First-principles data

| compound | symmetry | case | method | remark | result | lab value |
|---|---|---|---|---|---|---|
| CoPd (11-20) | R-3m, rhombohedral | slab thickness = 6.6 Å | PBEsol | doubtful | electron spin polarization in an energy window around E_F -72.00 % | - |
| Cu | - | (111) film, about 10 Å thick, with Ni for the outermost Cu | PBE | doubtful | electron spin polarization in an energy window around E_F -52.37 %; max. atomic spin moment m_s 0.409 μB | - |
| 2H-barium cobaltite | P63/mmc, hexagonal | substitutional Sr on the Ba site, 16.7% Sr doping | optB88-vdW | - | electron spin polarization in an energy window around E_F -71.13 %; net μ_spin per cell 6 μB; max. atomic spin moment m_s 0.777 μB | - |
| CoTi (110) | Pm-3m, cubic | slab thickness = 16.6 Å | PBEsol | - | electron spin polarization in an energy window around E_F 10.31 %; max. atomic spin moment m_s 0.718 μB | - |
| nickel monoxide | Fm-3m, cubic | - | PBEsol | not the ground state; doubtful | electron spin polarization in an energy window around E_F -13.31 %; max. atomic spin moment m_s 0.415 μB | ordered moment 1.77 μB (rocksalt (cubic), antiferromagnetic, for Ni) |
| Ni2Cu3 (001) | Immm, orthorhombic | slab thickness = 6.3 Å | PBEsol | doubtful | electron spin polarization in an energy window around E_F -59.53 % | - |
| alpha-iron (110) | - | slab thickness = 5.9 Å | PBEsol | - | electron spin polarization in an energy window around E_F -15.23 %; max. atomic spin moment m_s 2.517 μB | - |
| NbMo2CrN4 | P-6m2 | Fe substituting for Cr, 1 in 4 | PBEsol | doubtful | electron spin polarization in an energy window around E_F 11.58 % | - |
| CrPtTe2 | P-3m1 | (11-20) surface, 4.2 Å film | LDA | doubtful | electron spin polarization in an energy window around E_F 22.61 % | - |
| L12 Ni3Fe | Pm-3m, cubic | neutral vacant Fe site, 32 atoms/cell | LDA | - | electron spin polarization in an energy window around E_F -44.11 %; net μ_spin per cell 33.45 μB; max. atomic spin moment m_s 2.699 μB | - |
| Fe2CoNi | Pmm2, orthorhombic | substitutional Al on the Ni site (next to 3 Co, 8 Fe and 1 Ni), 1 out of 6 | PBEsol | doubtful | electron spin polarization in an energy window around E_F -20.82 % | - |
| SrPbRuFeO6 | F-43m, cubic | - | PBE | - | electron spin polarization in an energy window around E_F 32.36 %; max. atomic spin moment m_s 3.729 μB | - |